Calculated properties

1. Ag3AsS4 (Pmn21): r2SCAN energy of the cheapest swap of two unlike atoms 2.64 eV
2. Rb2NaInF6 doped with trivalent chromium: VASP and PySCF (embedded CASSCF) ²E level 2.444 eV, ⁴T2 absorption 1.721 eV, emission energy 1.385 eV
3. ZnThPN (R-3m): r2SCAN+rVV10 magnetic moment 0.00 μB per atom
4. CuKrBr (P4/nmm): r2SCAN+D4 volume 29.4 Å³ per atom
5. AgThAsO (P4/nmm): HSE06+D3 formation energy -2.04 eV per atom
6. Co2ZrSi2 (I4/mmm): r2SCAN formation energy -0.74 eV per atom
7. GaInZnS4 (I-4): r2SCAN+rVV10 volume 22.3 Å³ per atom
8. Be-doped BAs (10^18.1 cm⁻³) grown at 900 °C with an anion share of 1: HSE (25% exact exchange, 33% in cubic BN) acceptor level 0.0488 eV
9. LaTeI (P21/c): r2SCAN magnetic moment 0.00 μB per atom
10. ditungsten boride (I4/mcm): r2SCAN density 17.03 g/cm³, energy above competing phases -13 meV/atom, states at Fermi level 0.52 per eV per atom; vs observed: density = 17.09 g/cm³ (tetragonal, theoretical density)
11. Ag2ZrBr6 (R-3), (0001) surface: HSE06, with the vacuum from r2SCAN+rVV10 ionisation energy by HSE06 7.24 eV, electron affinity by HSE06 4.30 eV
12. CH3Cl: our DFT code (rVV10) lattice energy 40.7 kJ/mol, molar volume 33.9 cm³/mol, density 1.49 g/cm³
13. ZnPb2Ba2F10 (I4/mmm): r2SCAN volume 16.0 Å³ per atom
14. iron oxybromide (Pmmn): r2SCAN+rVV10 density 4.73 g/cm³, energy above competing phases 18 meV/atom, cohesive energy 4.33 eV/atom
15. HfP2S6 (Fdd2): vdW-DF3-opt2 magnetic moment 0.00 μB per atom
16. RuScLiGe (F-43m): r2SCAN formation energy -0.47 eV per atom
17. Ta-doped WS2 (10^20.7 cm⁻³) grown at 1100 °C with an anion share of 0.8: VASP (PBEsol) (remark: in holes, at the solubility limit) log10 of the doping limit per cm³ 20.97
18. half-Heusler niobium iron antimonide: r2SCAN+rVV10 formation energy -0.27 eV per atom
19. Pt-terminated Pt/Pd bilayer on Rh(111) at 150 °C and an imposed strain ε = −1.2%: RPBE energies in a Boltzmann average over cells with 0 to 3 CO CO coverage 0.25 ML
20. HfSc2 (P-6m2): r2SCAN density 6.38 g/cm³, cohesive energy 4.67 eV/atom
21. CsCl-type PdMg: r2SCAN volume 15.7 Å³ per atom; vs observed: volume = 15.19 Å³/atom (diffraction)
22. Y2PCl2 (R-3m): rev-vdW-DF2 density 3.80 g/cm³, energy above competing phases -67 meV/atom, states at Fermi level 0.25 per eV per atom
23. ordered Cs0.5Li1.5O (P6_3/mmc): r2SCAN volume 14.6 Å³ per atom
24. Sn3GaRh2 (Cmmm): r2SCAN magnetic moment 0.00 μB per atom
25. AuReHf2 (Fm-3m), (110)-oriented surface: r2SCAN+rVV10 surface energy 2.23 J/m²
26. PtAcP (I4_1md), (101)-oriented surface: r2SCAN surface energy 1.23 J/m²
27. Pt3Ag-coated rhenium (0001) at 180 °C under a strain of −0.5%: RPBE lowest exchange energy with the second layer 0.74 eV
28. AlTl2Se2Br (I-4m2): G0W0 from r2SCAN calculated band gap by G0W0 2.30 eV
29. Cu: the Cu(100) surface with 1 Cu and 2 Si added, structure 2d43f1: our DFT code (PBEsol) energy from the start -0.98 eV
30. brucite magnesium hydroxide: r2SCAN+rVV10 density 2.47 g/cm³, energy above competing phases -21 meV/atom, cohesive energy 4.35 eV/atom; vs observed: density = 2.36 g/cm³ (brucite), cohesive energy = 2007 kJ/mol (standard enthalpy of atomization)
31. ZrCu4Ga2Al6 (Immm): PBE calculated band gap 0.00 eV
32. PaLiN2 (Fm-3m), (311)-oriented surface, alternate slab termination: r2SCAN+rVV10 (remark: may be polar) surface energy 0.99 J/m²